sodium silver nickel oxide (NaAg3Ni2O6) [C2/m], temperature: 300 | Boltzmann equation in PET-MAD, on a structure that the potential relaxed and DFT didn't | share of the lattice thermal conductivity that is tunnelling between modes at 300 K by the Boltzmann equation in a learned potential: 2.29 % | share of the heat-carrying phonons' scattering that is by four-phonon collisions at 300 K by the Boltzmann equation in a learned potential: 11.8 % | free path beyond which half of the heat is carried at 300 K by the Boltzmann equation in a learned potential: 25.4 nm | lattice thermal conductivity along a at 300 K by the Boltzmann equation in a learned potential: 10.71 W/(m K) | lattice thermal conductivity along b at 300 K by the Boltzmann equation in a learned potential: 10.14 W/(m K) | lattice thermal conductivity along c at 300 K by the Boltzmann equation in a learned potential: 17.83 W/(m K)
titanium tantalum tungsten carbide (Ti2TaWC4) [P2/m] | isotropic Eliashberg theory in r2SCAN | superconducting temperature by isotropic Eliashberg theory: 10.6 K
thallium aluminum selenide (TlAlSe2) [I4/mcm] | r2SCAN+rVV10 | volume: 25.9 Å³/atom
Ir-Pt compound Ir2Pt [Pnma] | HSE06 hybrid DFT | volume: 14.4 Å³/atom
scandium titanium tungsten carbide (ScTiW2C4) [P-3m1] | r2SCAN meta-GGA | theoretical band gap: 0.00 eV
thallium zinc tantalum oxide (TlZn4TaO7) [P6_3mc], temperature: 300 | Boltzmann equation in PET-MAD, on a structure that the potential relaxed and DFT didn't | mean lattice thermal conductivity at 300 K by the Boltzmann equation in a learned potential: 4.05 W/(m K) | lattice thermal conductivity in its best direction at 300 K by the Boltzmann equation in a learned potential: 4.36 W/(m K) | lattice thermal conductivity in its worst direction at 300 K by the Boltzmann equation in a learned potential: 3.44 W/(m K) | ratio of the best direction's lattice thermal conductivity to the worst's at 300 K by the Boltzmann equation in a learned potential: 1.27 | mean lattice thermal conductivity with one isotope of each element at 300 K by the Boltzmann equation in a learned potential: 4.14 W/(m K) | mean width of the phonons, as a share of their frequency, at 300 K by the Boltzmann equation in a learned potential: 1.82 %
FeSeS [P213] | r2SCAN+rVV10 | magnetic moment: 0.00 μB/atom
GaGeSe [R-3m] | r2SCAN+D4 | bulk modulus: 36 GPa
Sr-Bi compound Sr4Bi3 [I-43d] | r2SCAN+rVV10 | volume: 36.8 Å³/atom [measured: volume = 36.81 Å³/atom (diffraction)]
ZnS (zinc sulfide) [P6_3/mmc] | HSE06 hybrid DFT | formation energy: -0.80 eV/atom [measured: ZnS (cubic, F-43m): formation enthalpy = -205.2 kJ/mol (298 K)]
calcium beryllium silicide (CaBeSi) [P6_3/mmc] | r2SCAN+rVV10 | formation energy: -0.41 eV/atom
ZrV [Pm-3m] | r2SCAN meta-GGA | magnetic moment: 0.00 μB/atom